Computed values

rVV10 predicts that CSe2 in Cmce, #64 has a volume per atom of 27.8 Å³/atom.
PET-OMat-S (machine-learned potential) predicts that Ti4RuCo4Ni in P4/mmm, #123 ((001)-plane biaxial strain: -0.75%) has a volume per atom of 12.9 Å³/atom.
PET-OMAD-S (machine-learned potential) gives Y4Sb3Te in Pmm2, #25 a volume per atom of 29.4 Å³/atom.
optB88-vdW predicts that CdAlBr5 in Immm, #71 has a volume per atom of 31.1 Å³/atom.
PET-OMat-S (machine-learned potential) gives Nb5MoMn4 in P4/mmm, #123 a volume per atom of 15.0 Å³/atom.
PBEsol predicts that Mn2N in P-31m (spins 120° order) has a volume per atom of 9.3 Å³/atom.
PET-OMAD-S (machine-learned potential) gives Pd2AuTe6 in P-31m, #162 a volume per atom of 24.3 Å³/atom.
r²SCAN predicts that Ni2Ge in P-62m (+2% biaxial strain in the (0001) plane) has a volume per atom of 11.8 Å³/atom.
SevenNet-0 (machine-learned potential) predicts that Hf2Ni3CuAl2 in P3m1, #156 (under an applied pressure of 6 GPa) has a volume per atom of 14.2 Å³/atom.
PBEsol gives pseudobrookite MgTi2O5 ((010)-plane biaxial strain: -1.6%) a volume per atom of 11.1 Å³/atom. Measurements on unstrained MgTi2O5 (Cmcm) find a volume of 11.37 Å³/atom (diffraction).
PBEsol gives MoCu3 in P63/mmc, #194 a volume per atom of 12.5 Å³/atom.
PET-MAD-S 1.6 (machine-learned potential) predicts that K2NaLaF6 in I4/m has a volume per atom of 17.6 Å³/atom.